{"formula": "WC-type NbN", "sg": "P-6m2", "case": "-1% biaxial strain in the (10-10) plane", "xc": "r²SCAN", "calculated bandgap energy [eV]": 0.00, "measured": "unstrained NbN (Fm-3m): band gap 0 eV (a metal, no gap)"}
{"formula": "Sc2TeS", "sg": "R-3m", "xc": "r2SCAN+rVV10+SOC", "calculated bandgap energy [eV]": 0.00}
{"formula": "Ga2AuPt3Mg4", "sg": "C2", "case": "+1% equibiaxial strain in (001)", "xc": "HSE12s", "calculated bandgap energy [eV]": 0.00}
{"formula": "Mo3S3Se2Te", "sg": "P3m1", "case": "uniaxial strain ε = +1.6% along [1-100]", "xc": "rVV10", "calculated bandgap energy [eV]": 0.00}
{"formula": "dehydroxylated pyrophyllite (Al2Si4O11)", "sg": "P-1", "case": "-0.75% uniaxial strain along [010]", "xc": "HSE06+D3(BJ)", "calculated bandgap energy [eV]": 6.18}
{"formula": "NbHf3N4", "sg": "Pmm2", "xc": "LDA (VWN)", "calculated bandgap energy [eV]": 0.00}
{"formula": "PtRhTa", "sg": "P6_3/mmc", "xc": "PBEsol", "calculated bandgap energy [eV]": 0.00}
{"formula": "ZnYSbO", "sg": "P4/nmm", "xc": "M06-HF", "calculated bandgap energy [eV]": 5.43}
{"formula": "KTaO3", "sg": "Cmmm", "xc": "HSE06", "calculated bandgap energy [eV]": 3.16, "measured": "KTaO3 (cubic perovskite, Pm-3m): band gap 3.65 eV (77 K, second of two analyses of same data, Faraday effect)"}
{"formula": "Mo3WS8", "sg": "P-6m2", "case": "applied [1-100]–[0001] shear of +3.38%", "xc": "HISS", "calculated bandgap energy [eV]": 1.40}
{"formula": "SnHf2", "sg": "Cmmm", "case": "+1% equibiaxial strain in (100)", "xc": "PBEsol", "calculated bandgap energy [eV]": 0.00}
{"formula": "CdSr2I6", "sg": "P-31m", "xc": "MGGAC", "calculated bandgap energy [eV]": 3.62}
{"formula": "SiSSe", "sg": "C2/m", "case": "at 1 gigapascals", "xc": "RS-DDH", "calculated bandgap energy [eV]": 3.71}
{"formula": "Sr2Cr3As2O2", "sg": "I-4m2", "case": "-1% biaxial strain in the (001) plane", "xc": "HSE06", "calculated bandgap energy [eV]": 0.00}
{"formula": "Cd2SeO", "sg": "P-4m2", "xc": "HSE06", "calculated bandgap energy [eV]": 0.42}
{"formula": "Lu2C3N6", "sg": "R32", "case": "+1.5% biaxial strain in the (10-10) plane", "xc": "HSE06", "calculated bandgap energy [eV]": 4.84}
{"formula": "Cd3Mg3S4Te2", "sg": "P3m1", "case": "using the Mg3Zn3S4Te2 cell parameters", "xc": "HISS", "calculated bandgap energy [eV]": 1.78}
{"formula": "AlIn4As5", "sg": "I-4m2", "case": "using the In4AlP5 cell parameters", "xc": "B3PW91", "calculated bandgap energy [eV]": 1.70}
{"formula": "AuCsF6", "sg": "R-3m", "case": "-0.5% equibiaxial strain in (0001)", "xc": "PBEsol", "calculated bandgap energy [eV]": 2.40}
{"formula": "PbSnGe2", "sg": "Pmc2_1", "case": "-1.6% equibiaxial strain in (001)", "xc": "AM05+SOC", "calculated bandgap energy [eV]": 0.00}
{"formula": "WCu", "sg": "P63/mmc", "xc": "HISS", "calculated bandgap energy [eV]": 0.00}
{"formula": "ZnCdMgS3", "sg": "P3m1", "case": "-3.6% equibiaxial strain in (0001)", "xc": "MS2", "calculated bandgap energy [eV]": 2.05}
{"formula": "B2 InRh", "xc": "PBEsol+DMFT", "calculated bandgap energy [eV]": 0.00}
{"formula": "Ga4PAsSb2", "sg": "R3m", "case": "at 3 gigapascals", "xc": "PBEsol", "calculated bandgap energy [eV]": 0.00}